Simulation summary

vdW-DF run on LuY2F3Br6 [C2/m, monoclinic] finished: V/N = 30.5 A^3/atom
SG4 run on CuAuF6 [R-3, rhombohedral] finished: V/N = 14.4 A^3/atom
r2SCAN+rVV10+SOC run on InLuTe2 [R3m, rhombohedral] finished: V/N = 32.4 A^3/atom
SCAN+rVV10 run on SiMoO5 [C2/c, monoclinic] finished: V/N = 12.2 A^3/atom
HSE06 run on ordered Mg0.5Zn1.5Ni [P6/mmm, hexagonal] finished: V/N = 14.5 A^3/atom
PET-OMat-S (machine-learned potential) run on CSi4 [C2/m, monoclinic] finished: V/N = 15.8 A^3/atom
rVV10 run on YInI4 [C2/m] finished: V/N = 42.6 A^3/atom
BLYP+D3(BJ) run on Zn2MgO3 [I4/mmm, tetragonal], external pressure of 6 GPa finished: V/N = 9.4 A^3/atom
r2SCAN run on Al4Sb3N [Cm, monoclinic] finished: V/N = 23.4 A^3/atom
SCAN run on RuZr2 [I4/mmm, tetragonal] finished: V/N = 18.9 A^3/atom
PET-MAD-S 1.6 (machine-learned potential) run on HgCd3S3Te [Pmm2, orthorhombic] finished: V/N = 27.7 A^3/atom
SevenNet-l3i5 (machine-learned potential) run on Mg2CdHgZnS5 [Cm] finished: V/N = 23.8 A^3/atom
vdW-DF3-opt1 run on Sc4Se3STe2 [C2] finished: V/N = 25.4 A^3/atom
PBEsol run on V2TaSiC4 [P3m1, trigonal] finished: V/N = 11.6 A^3/atom
HSE06 run on RhRuBa2Ge2 [P-4m2, tetragonal], +1% [100] uniaxial strain finished: V/N = 29.2 A^3/atom
HSE12 run on PdAuIn2 [P-3m1], +1.5% biaxial strain in the (0001) plane finished: V/N = 21.9 A^3/atom
PET-OMat-S (machine-learned potential) run on CsCl-type InRh [Pm-3m, cubic], biaxial ε_∥ = -1.6%, (110) plane finished: V/N = 16.7 A^3/atom [experiment: unstrained InRh (Pm-3m): volume 16.32 Å³/atom (diffraction)]
r2SCAN-L run on Cu5Au3 [Cmmm, orthorhombic] finished: V/N = 14.2 A^3/atom
HSE06 run on chalcopyrite copper gallium selenide, biaxial ε_∥ = +1.5%, (110) plane finished: V/N = 22.6 A^3/atom [experiment: unstrained CuGaSe2 (I-42d): volume 21.76 Å³/atom (293 K, diffraction)]
PET-OMat-S (machine-learned potential) run on Al3PtMoTi [Amm2, orthorhombic] finished: V/N = 15.3 A^3/atom
r2SCAN run on α-IrV, +1.2% [010] uniaxial strain finished: V/N = 13.6 A^3/atom [experiment: unstrained IrV (Cmmm): volume 13.67 Å³/atom (diffraction)]
HSE06 run on Pd2B [Pnnm, orthorhombic], biaxial ε_∥ = -3.6%, (100) plane finished: V/N = 12.2 A^3/atom [experiment: unstrained Pd2B (Pnnm): volume 12.47 Å³/atom (diffraction)]
MS2 run on L12 Ir3V, external pressure of 3 GPa finished: V/N = 13.5 A^3/atom [experiment: Ir3V (Pm-3m) at ambient pressure: volume 13.83 Å³/atom (diffraction)]
r2SCAN+rVV10 run on NiAs-type titanium monoarsenide, external pressure of 4 GPa finished: V/N = 17.0 A^3/atom
MS-B86bl run on dicobalt silicide (Co2Si) [Fm-3m, cubic] finished: V/N = 11.9 A^3/atom [experiment: Co2Si (Pnma): volume 10.89 Å³/atom (diffraction)]
rev-vdW-DF2 run on InWTaC [P-6m2, hexagonal] finished: V/N = 15.2 A^3/atom
PET-MAD-S 1.6 (machine-learned potential) run on RhPdCuAl [F-43m] finished: V/N = 13.2 A^3/atom
r2SCAN run on Ru2La2GeSi [P4mm, tetragonal] finished: V/N = 21.9 A^3/atom
HISS run on Ca2Pd4SiGeAs2 [Amm2] finished: V/N = 18.3 A^3/atom
PBEsol run on CuGaO2 [C2/m, monoclinic] (remark: doubtful: it relaxed to a cell whose proportions differ from the given one's by over 8%) finished: V/N = 10.9 A^3/atom [experiment: CuGaO2 (R-3m): volume 11.32 Å³/atom (diffraction)]
WC run on SnLa3O [Pm-3m, cubic] finished: V/N = 25.0 A^3/atom
mBEEF run on SnSi3 [Imm2], +1.6% uniaxial strain along [001] finished: V/N = 23.4 A^3/atom